First-principles data

| formula | space group | case | functional | remark | result | lab value |
|---|---|---|---|---|---|---|
| Bi3SbTe6 | - | 2D sheet | CHGNet 0.3.0 (machine-learned potential) | - | alloy formation energy referenced to the corresponding Sb2Te3 and Bi2Te3 sheets -11.12 meV per atom | - |
| spinel ZnSc2Se4 | - | - | PBEsol | - | heat of formation -1.40 eV/atom | - |
| (010)-oriented monoclinic ZrO2 surface | - | d_slab = 10.4 Å | PBE | - | ionization energy 3.57 eV | - |
| willemite-II Si3N4 | - | vanadium dopant on a Si site, 1-in-12 replacement | PBE | - | substitution energy 1.64 eV | - |
| Zn4SO3 | P-43m | - | HSE06 | - | calculated electronic band gap 1.81 eV | - |
| Ta3GeSi5 | - | (001)-oriented film, ~13 Å thick ({0001} of the parent hexagonal lattice), outermost Si replaced by Sn | PBEsol | - | density of states within about 0.2 eV of the Fermi energy 0.628 states/eV per atom | - |
| Hf4Zr3ScSi4Ge4 | Cm | - | RPBE | doubtful: it includes the strain energy of another functional's geometry | mixing energy relative to HfZrSiGe and HfScSiGe in the Pmn21 structure -0.851 meV per atom | - |
| (10-10)-oriented Ge3C surface | P63mc | d_slab = 9.3 Å | PBEsol | - | density of states within about 0.2 eV of the Fermi energy 0.312 states/eV per atom | - |
| In2Ga2P2SbAs | Cm | - | PET-OMAD-S+D3(BJ) (machine-learned potential) | - | Voigt–Reuss–Hill shear modulus 27.30 GPa; Young's modulus (Voigt–Reuss–Hill average) 71.52 GPa; highest Γ-point phonon frequency of the simulation cell 355.6 cm^-1; mixing energy relative to InGaPSb and InGaPAs in the Cm structure 29.37 meV per atom; Poisson's ratio from the Hill-averaged bulk and shear moduli 0.310; hardness (Vickers, empirical estimate) 4.123 GPa | - |
| Sr2NbTiO6 | P4/mmm | neutral O-site vacancy (next to 2 Nb), 30-atom cell, chemical potentials of the pure elements | MACE-MPA-0 (machine-learned potential) | - | formation energy E_f 5.86 eV | - |
| In2GaTe2Se | P3m1 | - | PBEsol | - | lowest Γ-point phonon frequency excluding acoustic modes (imaginary reported as negative) 61.19 cm^-1 | - |
| MgZnHf2O6 | R3 | - | PBE | - | m_e* 0.44 mₑ | - |
| BiSbS3 | - | sheet | PBE | - | ionization energy 5.95 eV | - |
| TeMoO6 | P4/mmm | - | PET-MAD-S 1.6 (machine-learned potential) | - | Voigt–Reuss–Hill shear modulus 129.0 GPa; Young's modulus (Voigt–Reuss–Hill average) 321.4 GPa; highest Γ-point phonon frequency of the simulation cell 1003 cm^-1; Poisson's ratio from the Hill-averaged bulk and shear moduli 0.246; longitudinal sound velocity v_l (polycrystalline) 8.849 km s⁻¹; S-wave velocity of the polycrystalline material 5.138 km s⁻¹ | - |
| MgCd3Zn4O8 | Cm | neutral Zn-site vacancy (site 3 of 3), 32 atoms per supercell | PBEsol | doubtful: the moment doesn't fit the electron count, so bands are partly filled on this k-mesh | calculated largest energy gap near the Fermi level 0.538 eV; calculated occupied-unoccupied gap 0.000 eV | - |
| TaNb2C3 | P-3m1 | (10-10) surface, 10.9 Å film | PBEsol | - | average nearest-neighbor distance 2.116 angstrom; slab thickness between the outermost nuclei 9.677 angstrom; shortest interatomic contact 2.029 angstrom | - |
| CuSi2N3 | Cmc21 | - | PBEsol | - | V/N 10.6 Å3/atom | - |
| GaAlP2 | P3m1 | (11-20) surface, 5.7 Å film | r2SCAN | - | electron affinity χ 4.46 eV | - |
| (100)-oriented V2RuCoGe2 surface | Pmn21 | d_slab = 5.7 Å | PBEsol | - | γ_surf 2.12 J m-2 | - |
| (100)-oriented Ti2SiGe surface | C2/m | d_slab = 4.4 Å | PBE | - | density of states within about 0.2 eV of the Fermi energy 0.532 states/eV per atom | - |
| (001)-oriented WMo2 surface | I4/mmm | d_slab = 9.4 Å | PBE | - | density of states within about 0.2 eV of the Fermi energy 0.926 states/eV per atom | - |
| (111)-oriented K2PtCl6-type Rb2TeCl6 surface | - | d_slab = 6.1 Å | r2SCAN | - | average nearest-neighbor distance 2.743 angstrom; slab thickness between the outermost nuclei 2.919 angstrom; shortest interatomic contact 2.552 angstrom | - |
| Zn2SeS | P-4m2 | - | LDA | - | mixing energy relative to ZnS and ZnSe in the F-43m structure 10.47 meV per atom | - |
| MgF2 | - | (100) film, about 9 Å thick | PBE | - | ionization energy 9.51 eV | - |
| bulk Janus 3R-MoSSe | - | 2D sheet, number of layers: 2 | HSE06 | - | calculated electronic band gap 1.36 eV | MoSSe (Janus 1H monolayer, P3m1): optical gap = 1.75 eV (monolayer, 77 K, photoluminescence) |
| WTiS2Se2 | Cm | - | LDA | - | density of states within about 0.2 eV of the Fermi energy 0.451 states/eV per atom | - |
| (010)-oriented HfTiSe4 surface | Pc | d_slab = 19.4 Å | r2SCAN | - | calculated E_g (direct) 0.684 eV | - |
| InGaN2 | Cm | (010) surface, 8.4 Å film | HSE06@PBE | - | electron affinity χ 4.47 eV | - |
| zinc-blende GaN | - | - | PBE0@PBE | - | calculated electronic band gap 3.87 eV | band gap = 3.28 eV (zincblende) |
| (11-20)-oriented MnFePt surface | P3m1 | d_slab = 3.9 Å | PBEsol | doubtful | density of states within about 0.2 eV of the Fermi energy 1.638 states/eV per atom | - |
| Mg2PCl | P-6m2 | - | PBEsol | - | elastic modulus C33 135.9 GPa; elastic modulus C44 26.98 GPa; Poisson's ratio from the Hill-averaged bulk and shear moduli 0.337; longitudinal sound velocity v_l (polycrystalline) 5.947 km s⁻¹; S-wave velocity of the polycrystalline material 2.950 km s⁻¹; θ_D from elastic constants 349.4 K | - |
| Ga2Al3As3Sb2 | R3m | (11-20) surface, 8.3 Å film | PBE | - | electron affinity χ 4.10 eV | - |